Ge6Si in No. 2, gallium replacing germanium (site 1 of 6), 1 in 24
functional: PET-MAD-S 1.6 (machine-learned potential)
substitution energy: -0.21 eV

TiNiGeSi(100) surface in No. 31, 5.8 Å film
functional: DFT (PBEsol)
D(E) averaged from about 0.2 eV below to about 0.2 eV above E_F: 0.765 states/eV per atom

vacancy-ordered double perovskite Rb2PdCl6(111) surface in No. 225, 5.7 Å film
functional: DFT (PBEsol)
EA: 5.15 eV

ordered Ni3Ge0.5Si0.5 in No. 123, aluminum replacing nickel (next to 8 Ni and 4 Si), 16.7% Al
functional: RPBE+SOC
D(E) averaged from about 0.4 eV below to about 0.4 eV above E_F: 0.623 states/eV per atom

BiInSe3, neutral indium-on-bismuth antisite defect in a sheet, 35-atom cell, from the pure elements
functional: DFT (r2SCAN)
remark: doubtful: it includes the strain energy of another functional's geometry
formation energy E_f: -0.65 eV

Cd2AsPSe6, sheet
functional: DFT (PBEsol)
remark: doubtful
IP: 5.82 eV

Ti2NbN3 in Immm, neutral N vacancy (site 1 of 2), 30-atom cell, from the pure elements
functional: PET-MAD-S 1.6 (machine-learned potential)
formation energy E_f: 1.89 eV

ordered In0.5Ga0.5Se in No. 160, iodine replacing selenium (next to 3 Ga), under +2% of biaxial strain in the (0001) plane (on the ordered crystal's own axes), 1 in 14
functional: PBE+D3(BJ)
substitution energy: 0.93 eV

rutile VO2(100) surface in No. 136, 4.6 Å film
functional: DFT (PBE)
surface formation energy: 0.59 J/m²

MnFeNi in No. 156
functional: MEAM (force field)
VRH shear modulus G: 55.26 GPa
E_VRH: 149.1 GPa
elastic constant C11: 262.0 GPa
elastic constant C12: 126.7 GPa
elastic constant C13: 109.4 GPa
elastic constant C33: 263.9 GPa
measured: MnFeNi (alloy, Fm-3m): shear modulus 76.1 GPa (293 K)

zinc-blende CuCl(110) surface in No. 216, 7.5 Å film
functional: DFT (LDA)
IP: 5.57 eV

Ti5Ga4 in No. 193, indium replacing gallium (9-fold site), 1 in 16
functional: DFT (r2SCAN)
a-axis lattice constant: 7.852 angstrom
unit cell dimension c: 5.436 angstrom
avg. dopant–NN distance (9 neighbors): 2.922 angstrom
atomic volume change ΔΩ/Ω_0: 1.635 %

beta-Ge3N4 in P63/m, (0001) surface, 6.2 Å film
functional: DFT (PBEsol)
surface formation energy: 2.08 J/m²

Pb3Sn2S5 in C2/m
functional: DFT (PBEsol)
V/N: 24.8 Å³ per atom

YTiAl2O6 in No. 146, lead replacing aluminum (site 1 of 2), 25% Pb
functional: DFT (r2SCAN)
total spin moment per cell: 1 μ_B

TiSn3O8 in No. 65, neutral tin vacancy defect (site 1 of 2), 24-atom cell, from the pure elements
functional: DFT (PBEsol)
formation energy E_f: 11.63 eV

CuGaTe2 in R3m, P substituting for Te (next to 1 Cu and 3 Ga), 25% P
functional: DFT (PBEsol)
D(E) averaged from about 0.4 eV below to about 0.4 eV above E_F: 0.266 states/eV per atom

TiV3Al2C2 in P3m1, (11-20) surface, 7.3 Å film
functional: DFT (r2SCAN)
WF: 3.64 eV

ordered Sn0.25Ge0.75 in No. 156, antimony replacing tin, 11.1% Sb
functional: DFT (PBE)
remark: doubtful
D(E) averaged from about 0.4 eV below to about 0.4 eV above E_F: 0.164 states/eV per atom

Si2CGe in No. 156, neutral hydrogen interstitial, 32-atom cell, from the pure elements
functional: SCAN
remark: doubtful: it includes the strain energy of another functional's geometry
formation energy E_f: 0.93 eV

Be2YNbSi2 in No. 164, neutral beryllium-on-silicon antisite defect, under +2% of biaxial strain in the (0001) plane (on the ordered crystal's own axes), 24-atom cell, from the pure elements
functional: DFT (PBE)
remark: doubtful: it includes the strain energy of another functional's geometry
formation energy E_f: 1.11 eV

CuPt-ordered Ga0.5Al0.5As(11-20) surface in No. 160, 6.0 Å film
functional: revPBE+D3(BJ)
IP: 4.97 eV

tetragonal WO3 in No. 129, neutral tungsten vacancy defect, 32-atom cell
functional: DFT (PBE)
average displacement of first-nearest-neighbor atoms away from the defect site: -0.126 angstrom
maximum displacement of a host atom from its unrelaxed position: 0.864 angstrom

InSe in R3m, sheet, 1 layer
functional: optB88-vdW
EA: 4.80 eV
measured: InSe (layered, R3m): electron affinity 4.45 eV (few layers)

In3AlGa2S3Se3, free-standing 2D crystal
functional: DFT (PBE)
remark: doubtful
IP: 5.57 eV

CrCo, slab cut parallel to the (110) plane, about 9 Å thick ({100} on the underlying cubic axes), with W for the outermost Cr
functional: DFT (PBE)
D(E) averaged from about 0.2 eV below to about 0.2 eV above E_F: 1.156 states/eV per atom

CaSnO3 in R-3
functional: PBEsol+D3
enthalpy of formation: -2.41 eV atom⁻¹

HfTi7N4 in Amm2
functional: DFT (PBEsol)
D(E) averaged from about 0.4 eV below to about 0.4 eV above E_F: 0.499 states/eV per atom

GeSb2Se2Te2 in No. 160, free-standing 2D crystal, 1 layer
functional: DFT (LDA)
cleavage energy: 0.33 J/m²

TaNbVN3 in No. 156, neutral tantalum vacancy defect, 24-atom cell
functional: DFT (PBE)
D(E) averaged from about 0.4 eV below to about 0.4 eV above E_F: 0.298 states/eV per atom
spin polarization around the Fermi energy: 6.36 %
total spin moment per cell: 0.670 μ_B
maximum spin magnetic moment on a single atom: 0.102 μ_B

ordered Ge0.2Si0.8C in No. 119, aluminum replacing germanium, 1 in 5
functional: DFT (PBE)
a-axis lattice constant: 3.133 angstrom
unit cell dimension c: 22.22 angstrom
avg. dopant–NN distance (4 neighbors): 1.995 angstrom
atomic volume change ΔΩ/Ω_0: 0.043 %

ordered Zr0.4Ti0.6N(001) surface in No. 12, 19.5 Å film
functional: DFT (PBE)
D(E) averaged from about 0.2 eV below to about 0.2 eV above E_F: 0.451 states/eV per atom